First-principles data

GaB2N2P [P3m1] | MACE-MPA-0 (machine-learned potential) | volume: 10 Å^3/atom
CuBr2 [P4/mmm, no. 123] | GFN1-xTB (tight binding) | volume: 29 Å^3/atom; vs experiment: CuBr2 (C2/m): volume = 25.58 Å³/atom (293 K, diffraction)
MoC [F-43m, no. 216] | PET-MAD-S 1.6 (machine-learned potential) | volume: 13 Å^3/atom
Zn4Cu4AsP3 [P-43m, no. 215], -1.5% biaxial strain in the (001) plane | r2SCAN+rVV10 | volume: 15 Å^3/atom
BaSnNb2O6 [P4/mmm], -2% biaxial strain in the (001) plane | SevenNet-0 (machine-learned potential) | volume: 14 Å^3/atom
ScB2N3 [R-3c] | vdW-DF2 | volume: 11 Å^3/atom
Ag5PS4I2 [Amm2, no. 38], +1% biaxial strain in the (001) plane | DFT-PBEsol | volume: 23 Å^3/atom
beta-Zr | DFT-PBE | volume: 23 Å^3/atom; vs experiment: volume = 23.72 Å³/atom (diffraction)
cubic ScN | DFT-PBEsol | volume: 11 Å^3/atom; vs experiment: volume = 11.46 Å³/atom (diffraction)
FeIrMn6N2 [Fm-3m, no. 225], -2.4% biaxial strain in the (001) plane | PET-OMat-S (machine-learned potential) | volume: 11 Å^3/atom
GaAuLi2 [F-43m, no. 216] | DFT (LDA) | volume: 14 Å^3/atom; vs experiment: volume = 14.81 Å³/atom (diffraction)
Ga2TeSe [P3m1], +1.6% uniaxial strain along [11-20] | PBE+D3(BJ) | volume: 27 Å^3/atom
ZnSn3O4 [Pmm2, no. 25], Pmm2 order with 35% unlike pairs | r2SCAN+D3(BJ)-ATM | volume: 17 Å^3/atom
NiCo3Si8 [C2/m, no. 12] | GFN1-xTB (tight binding) | volume: 14 Å^3/atom
Ti5S8 [C2/m, no. 12], +2.4% biaxial strain in the (001) plane | SevenNet-0 (machine-learned potential) | volume: 19 Å^3/atom
CsRb3I2Br2 [I4/mmm] | SevenNet-0 (machine-learned potential) | volume: 50 Å^3/atom